HSE06@PBE predicts that Hf3GeO8 (Pmm2, #25) (at a pressure of 6 GPa) has a calculated smallest direct gap of 3.833 eV.

WC gives Sr2ZnWO6 (P21/c) (+1.5% biaxial strain in the (001) plane) a calculated smallest direct gap of 3.175 eV.

HSE06@PBE gives ordered SnSe1.25S0.75 (Cm, #8) (uniaxial ε_[001] = +4.5%, ε_⊥ = 0) a calculated smallest direct gap of 1.479 eV.

HSE06@PBE predicts that CuPt-ordered Ga0.5Al0.5As (under uniaxial strain of -4.5% in the [0001] direction) has a calculated smallest direct gap of 1.068 eV.

PBEsol predicts that Be2RbBO3F2 (R32, #155) has a calculated smallest direct gap of 6.083 eV. Experimentally, it has an optical gap of 7.75 eV (UV absorption edge).

HSE03 predicts that Cu2InGaO4 (P-3m1) (+0.8% biaxial strain in the (10-10) plane) has a calculated smallest direct gap of 2.440 eV.

LDA predicts that ordered Cd0.5Zn0.5O (P-4m2, #115) ([110]–[001] shear strain: +4.5%) (remark: doubtful: the gap is so narrow that the bands may be crossed or inverted) has a calculated smallest direct gap of 0.019 eV.

PBE0 predicts that wurtzite Si0.5Ge0.5 (biaxially strained by +1.6% in the (10-10) plane) has a calculated smallest direct gap of 1.674 eV.

HSE06@PBE predicts that CdSbGaS4 (I-4, #82) has a calculated smallest direct gap of 1.880 eV.

PBEsol+D3(BJ) gives GeSi2N4 (Cc, #9) (biaxially strained by +1% in the (001) plane) a calculated smallest direct gap of 3.229 eV.

HSE06 gives Cd4SSeTe2 (P3m1, #156) a calculated smallest direct gap of 0.731 eV.

PBEsol predicts that a sheet of CdCl2 has a calculated smallest direct gap of 3.973 eV.

PBE gives YIn2GaO6 (R3) (on the lattice of ScIn2GaO6) a calculated smallest direct gap of 2.477 eV.

PBE predicts that a free-standing 2D crystal of Sn2SO (biaxial in-plane strain ε = -1%) has a calculated smallest direct gap of 1.539 eV.

PBEsol0 gives ordered In0.5Ga0.5N (Cm, #8) a calculated smallest direct gap of 2.190 eV. Measurements on In0.5Ga0.5N (alloy, wurtzite, P63mc) find a band gap of 1.75 eV (film, 295 K, optical absorption).

PBEsol predicts that aluminium nitride (Fm-3m, #225) has a calculated smallest direct gap of 5.653 eV. Experimentally, AlN (F-43m) has a smallest direct gap of 5.93 eV (film, spectroscopic ellipsometry).

PBE+D3(BJ) gives Al2Tl2SSe3 (P3m1, #156) a calculated smallest direct gap of 0.667 eV.

PW91 gives ReO3-type scandium(III) fluoride a calculated smallest direct gap of 6.619 eV.

r2SCAN+D3(BJ) predicts that ordered InSe0.25S0.75 (P-3m1, #164) (biaxially strained by -1% in the (0001) plane) has a calculated smallest direct gap of 1.353 eV.

GW (G₀W₀@PBE) gives NaCl-type barium monotelluride a calculated smallest direct gap of 2.876 eV.

PBE gives Be4TeO7 (F-43m, #216) (at a pressure of 12 GPa) a calculated smallest direct gap of 1.930 eV.

PBE+D3 predicts that perovskite lanthanum lutetium oxide (under uniaxial strain of +1.5% in the [010] direction) has a calculated smallest direct gap of 4.601 eV. Experiment gives unstrained LaLuO3 (perovskite, Pnma) an optical gap of 5.6 eV.

PBEsol gives Sb2GeO5 (Cmc21, #36) ([100]–[001] shear strain: +1.5%) a calculated smallest direct gap of 2.294 eV.

PBE+D3(BJ) gives AlGa2PAs2 (I-4m2, #119) (under uniaxial strain of +0.75% in the [100] direction) a calculated smallest direct gap of 1.279 eV.